| Crystal | Symmetry | Functional | V/N [Å3/atom] | experimental value |
|---|---|---|---|---|
| beta-MoGe$_{2}$ | I4/mmm | GGA-PBEsol | 14.8 | MoGe2 (Pnma): volume 15.65 Å³/atom (diffraction) |
| Zn2In2GaGe | P1 | HSE | 20.5 | - |
| Ag$_{3}$Ga$_{2}$ | R$\bar{3}$ | r²SCAN | 17.7 | - |
| YNi$_{4}$SnAl$_{2}$ | C2/m | GGA-PBEsol | 15.2 | - |